Calculated properties

crystal, symmetry, method, result, measured
Li2ZrWO6, R3, PET-OMat-S+D3(BJ) (machine-learned potential), elastic constant C44 83.20 GPa; Poisson's ratio (Hill average) 0.239; longitudinal speed of sound in a polycrystal 6.183 km/s; transverse speed of sound in a polycrystal 3.620 km/s; elastic Debye temperature 540.2 K, -
Fe3Au, Pm-3m, DFT (LDA), elastic constant C44 132.1 GPa; largest spin moment on one atom 2.367 μB; Poisson's ratio (Hill average) 0.286; longitudinal speed of sound in a polycrystal 4.773 km/s; transverse speed of sound in a polycrystal 2.611 km/s; elastic Debye temperature 375.9 K, -
trigonal Ti₂SSe₃, "P3m1, no. 156", PBE+D3(BJ), elastic constant C44 5.27 GPa; Poisson's ratio (Hill average) 0.325, -
rhombohedral NiHfO₃, "R3̄, no. 148", SevenNet-l3i5 (machine-learned potential), elastic constant C44 59.22 GPa; Poisson's ratio (Hill average) 0.338; longitudinal speed of sound in a polycrystal 5.472 km/s; transverse speed of sound in a polycrystal 2.708 km/s; elastic Debye temperature 401.5 K, -
β-cobalt, -, DFT (PBEsol), elastic constant C44 162.9 GPa; largest spin moment on one atom 1.631 μB; Poisson's ratio (Hill average) 0.295; longitudinal speed of sound in a polycrystal 6.467 km/s; transverse speed of sound in a polycrystal 3.488 km/s; elastic Debye temperature 531.1 K, "C44 = 92 GPa (298 K), Poisson's ratio = 0.337 (β (fcc), 298 K), Debye temperature = 410 K (cubic); Co (P63/mmc): transverse speed of sound = 3000 m/s; Co (cubic close-packed (fcc), nanocrystalline, Fm-3m): ordered moment = 1.8 μB (film, 21.6 nm, for Co, 300 K, SQUID magnetometry); Co (hcp, P63/mmc): longitudinal speed of sound = 5730 m/s (293 K)"
SrAg4SbBi, R3m, SevenNet-0 (machine-learned potential), elastic constant C44 8.01 GPa, -
tetragonal Cu₂RhCoAl₄, "P4/mmm, no. 123", SevenNet-l3i5 (machine-learned potential), elastic constant C44 69.16 GPa, -
rhombohedral Y₃GaN₄, "R3̄m, no. 166", SevenNet-0 (machine-learned potential), elastic constant C44 67.65 GPa, -
rhombohedral MgZn₄S₃Se₂, "R3m, no. 160", PET-MAD-S 1.6+D3(BJ) (machine-learned potential), elastic constant C44 23.50 GPa; Poisson's ratio (Hill average) 0.316; longitudinal speed of sound in a polycrystal 4.996 km/s; transverse speed of sound in a polycrystal 2.591 km/s; elastic Debye temperature 312.5 K, -
chalcopyrite MgSnAs2, I-42d, MACE-MPA-0 (machine-learned potential), elastic constant C44 22.29 GPa; Poisson's ratio (Hill average) 0.361; longitudinal speed of sound in a polycrystal 4.180 km/s; transverse speed of sound in a polycrystal 1.947 km/s; elastic Debye temperature 213.8 K, -
tetragonal Hf₂V₂GeSi, "P4mm, no. 99", SevenNet-l3i5 (machine-learned potential), elastic constant C44 62.45 GPa, -
trigonal CdHgBe₂Se₄, "P3m1, no. 156", PET-OMat-S (machine-learned potential), elastic constant C44 23.17 GPa, -